We ran r²SCAN on Ni8Au in I4/mmm, no. 139 and found that its unit-cell edge length a is 7.583 Å and its lattice parameter c is 3.549 Å.

When the Sb_Cd defect (site 2 of 2) in Cd3ZnSe4 in Amm2, no. 38 (1 in 12) is calculated with r²SCAN, the unit-cell edge length a is 4.226 Å, the lattice constant b is 8.527 Å, the lattice parameter c is 12.20 Å, the average nearest-neighbor distance at the 4-coordinate dopant site is 2.852 Å and the relative variation of the volume per atom is 0.877 %.

When CsNiI3 in P63/mmc, no. 194 is calculated with HSE (remark: not the ground state), the unit-cell edge length a is 8.202 Å, the lattice parameter c is 6.842 Å, the volumetric mass density is 4.769 g/cm3, the mean nearest-neighbour (NN) spacing is 3.047 Å and the shortest interatomic distance d_min is 2.782 Å. As measured, it has a = 7.947, c = 6.657 Å (100 K, diffraction).

We ran GGA-PBEsol on the Al_Ga defect (site 1 of 3) in La2Pd3InGa4 in C222, no. 21 (1 in 12) and found that its unit-cell edge length a is 6.090 Å, its lattice constant b is 6.115 Å, its lattice parameter c is 10.68 Å, its average nearest-neighbor distance at the 4-coordinate dopant site is 2.513 Å and its relative variation of the volume per atom is 0.048 %.

When USb in Pm-3m is calculated with GGA-PBEsol, the unit-cell edge length a is 3.666 Å, the volumetric mass density is 12.12 g/cm3, the mean nearest-neighbour (NN) spacing is 3.175 Å and the shortest interatomic distance d_min is 3.175 Å. As measured, USb (NaCl type, Fm-3m) has a density of 9.98 g/cm³.

We ran r²SCAN on Sr substituting for Ca (next to 3 Ir and 10 Sn) in Ca2RuIrSn4 in Amm2 (1 in 8) and found that its unit-cell edge length a is 7.616 Å, its lattice constant b is 4.314 Å, its lattice parameter c is 10.98 Å, its average nearest-neighbor distance at the 13-coordinate dopant site is 3.399 Å and its relative variation of the volume per atom is 1.095 %.

We ran r²SCAN+rVV10 on the Br_I defect (site 3 of 3) in NbOI3 (niobium(V) oxytriiodide) in C2, no. 5 (8.33% Br) and found that its unit-cell edge length a is 14.48 Å, its lattice constant b is 3.927 Å, its lattice parameter c is 12.50 Å, its mean nearest-neighbor distance d_NN of the dopant site is 2.458 Å and its relative variation of the volume per atom is -1.118 %.

When Tl3CO3F in P63/m, no. 176 is calculated with GGA-PBEsol, the unit-cell edge length a is 7.469 Å and the lattice parameter c is 5.962 Å.

When Zr2TiAu in P4/mmm, no. 123 is calculated with r²SCAN, the unit-cell edge length a is 3.148 Å, the lattice parameter c is 8.085 Å, the volumetric mass density is 8.854 g/cm3, the mean nearest-neighbour (NN) spacing is 3.001 Å and the shortest interatomic distance d_min is 2.995 Å.

We ran HSE on the Hg_Tl defect in Tl3TaS3Se in R3m, no. 160 (1 in 12) and found that its unit-cell edge length a is 10.97 Å, its lattice parameter c is 7.014 Å and its relative variation of the volume per atom is -0.695 %.

When BSi2P in I-42d is calculated with HSE, the unit-cell edge length a is 4.952 Å, the lattice parameter c is 9.840 Å, the volumetric mass density is 2.697 g/cm3, the mean nearest-neighbour (NN) spacing is 2.079 Å and the mean interatomic distance between boron and its 4 nearest neighbouring atoms is 2.010 Å.

When the Se_N defect in delta-tungsten mononitride in P-6m2, no. 187 (1 in 18) is calculated with r²SCAN, the unit-cell edge length a is 2.895 Å, the lattice parameter c is 2.918 Å, the average nearest-neighbor distance at the 6-coordinate dopant site is 2.424 Å and the relative variation of the volume per atom is 4.003 %.

When Sr2RhPt3Si4 in P-4m2, no. 115 is calculated with GGA-PBEsol, the unit-cell edge length a is 4.182 Å and the lattice parameter c is 10.10 Å.

When MnCo2Si in P4/mmm is calculated with r²SCAN, the unit-cell edge length a is 3.900 Å and the lattice parameter c is 2.881 Å.

We ran HSE on Rb3BAs2 in C2/c and found that its unit-cell edge length a is 9.874 Å, its lattice constant b is 9.520 Å, its lattice parameter c is 9.632 Å and its interaxial angle β in the conventional cell is 110.6 deg. In experiments on it, a = 9.772, b = 9.443, c = 9.649 Å (on the paper's own axes).

When monoclinic cerium orthoniobate is calculated with GGA-PBEsol, the unit-cell edge length a is 7.034 Å, the lattice constant b is 11.19 Å and the lattice parameter c is 5.111 Å. In the lab, CeNbO4 (C2/c) shows a = 7.261, b = 11.403, c = 5.162 Å (single crystal, 100 K, single-crystal X-ray diffraction, on the paper's own axes).

We ran r²SCAN on BeAg2SnS4 in I-4 and found that its unit-cell edge length a is 5.735 Å and its lattice parameter c is 10.32 Å.

We ran r²SCAN on the La_Sc defect (next to 8 Al) in Sc4AgAl3 in Pmmm, no. 47 (1 in 16) and found that its unit-cell edge length a is 3.441 Å, its lattice constant b is 4.822 Å, its lattice parameter c is 9.648 Å, its average nearest-neighbor distance at the 8-coordinate dopant site is 3.125 Å and its relative variation of the volume per atom is 2.533 %.

When Ti2Sn3S6Se4 in P3m1, no. 156 is calculated with r²SCAN+D3(BJ), the unit-cell edge length a is 3.630 Å and the lattice parameter c is 29.94 Å.

When TiCu2Al3 in Pm is calculated with r²SCAN, the unit-cell edge length a is 4.229 Å, the lattice constant b is 2.990 Å and the lattice parameter c is 6.898 Å.

When the Nb_Zn defect in chalcopyrite-type zinc germanium diphosphide (1 in 8) is calculated with r²SCAN, the unit-cell edge length a is 5.476 Å, the lattice parameter c is 10.75 Å, the average nearest-neighbor distance at the 4-coordinate dopant site is 2.404 Å and the relative variation of the volume per atom is 1.385 %.

We ran r²SCAN on As substituting for P in pyrite-type PtP2 in Pa-3 (1 in 32) and found that its unit-cell edge length a is 5.732 Å, its average nearest-neighbor distance at the 4-coordinate dopant site is 2.410 Å and its relative variation of the volume per atom is 0.478 %.

When La2NiO4 in Cmce is calculated with GGA-PBEsol, the unit-cell edge length a is 5.302 Å, the lattice constant b is 12.77 Å, the lattice parameter c is 5.355 Å, the volumetric mass density is 7.339 g/cm3, the mean nearest-neighbour (NN) spacing is 2.136 Å and the mean interatomic distance between nickel and its 4 nearest neighbouring atoms is 1.885 Å. In the lab, it shows a = 5.442, b = 12.49, c = 5.536 Å (diffraction, on the paper's own axes). In the lab, La2NiO4 (Fmmm) shows a density of 7.02 g/cm³ (powder, 298 K, from literature cell parameters, X-ray density).

When the Y_Sr defect (16-fold site) in Sr5Ga9 in R-3m, no. 166 (1 in 10) is calculated with r²SCAN, the unit-cell edge length a is 5.748 Å, the lattice parameter c is 34.38 Å, the average nearest-neighbor distance at the 16-coordinate dopant site is 3.337 Å and the relative variation of the volume per atom is -1.769 %.